Crystal & Symmetry & Case & Functional & Result & expt. \\
\hline
hafnium tungstate (HfW$_{2}$O$_{8}$) & C2/c, No. 15 & - & hybrid DFT (HSE06) & average volume per atom 16.0 Å³ per atom & - \\
molybdenum sesquioxide (Mo$_{2}$O$_{3}$) & Ia$\bar{3}$, No. 206 & - & r2SCAN+U & max. atomic moment 1.79 μB; μ$_{0M}$ 0.00 T & - \\
Al$_{2}$SnS$_{4}$ & I4, No. 79 & gap: HSE06, wavelength: 532, pitch: 239, height: 266 & Meep, on r2SCAN with the gap of HSE06 & flat-lens zone efficiency at λ = 532 nm 70 % & - \\
orthorhombic indium(II) sulfide & - & - & HSEsol & computed smallest valence-to-conduction band separation at the same k-point 2.48 eV; computed fundamental gap including spin–orbit effects 2.04 eV; mass density 5.18 g/cm^3; energy relative to competing phases -42 meV atom⁻¹ & smallest direct gap = 2.44 eV (single crystal, 300 K, optical measurements), band gap = 2.11 eV (orthorhombic, single crystal, 10 K, optical absorption), density = 5.18 g/cm³ \\
beryllium tungstate (BeWO$_{4}$) & P$\bar{4}$3m, No. 215 & temperature: 300, grain: 20 & Boltzmann equation in r2SCAN+U & Tr(κ$_{ph}$)/3 at 300 K from the phonon Boltzmann equation at the r2SCAN+U level 26.93 W/(m·K); lattice thermal conductivity along the least conductive direction at 300 K (BTE, r2SCAN+U) 26.93 W/(m·K); κ$_{L}$,max/κ$_{L}$,min at 300 K from the r²SCAN+U phonon BTE 1.00; r2SCAN+U BTE mode-averaged phonon linewidth normalized by frequency at 300 K 0.92 %; off-diagonal share of the phonon thermal conductivity at 300 K in an r2SCAN+U BTE calculation 1.09 %; average κ$_{lat}$ (r2SCAN+U, 300 K, grain size 20 nm) 6.9 W/(m·K) & - \\
Li$_{2}$PtSi$_{3}$ & P6$_{3}$/mmc, No. 194 & - & DFT (r2SCAN) & net magnetization 0.00 μB per atom & - \\
Rb$_{4}$Zn$_{6}$Ga$_{4}$SnSb$_{12}$ & I$\bar{4}$3m, No. 217 & temperature: 600, bands: hse06, carriers: holes, doping: 19 & phonons at Γ and the response to a field (r2SCAN) & AMSET input static dielectric constant ε$_{0}$ 16.5; effective polar optical phonon energy ħω_po 13 meV & - \\
pyrochlore lanthanum dititanate & - & - & hybrid DFT (HSE06) & computed smallest valence-to-conduction band separation at the same k-point 4.47 eV; computed fundamental gap including spin–orbit effects 4.45 eV; mass density 5.75 g/cm^3; energy relative to competing phases 60 meV atom⁻¹ & La2Ti2O7 (monoclinic layered perovskite, P21): density = 5.78 g/cm³ (theoretical density from unit cell); La2Ti2O7 (monoclinic perovskite, P21): band gap = 3.8 eV \\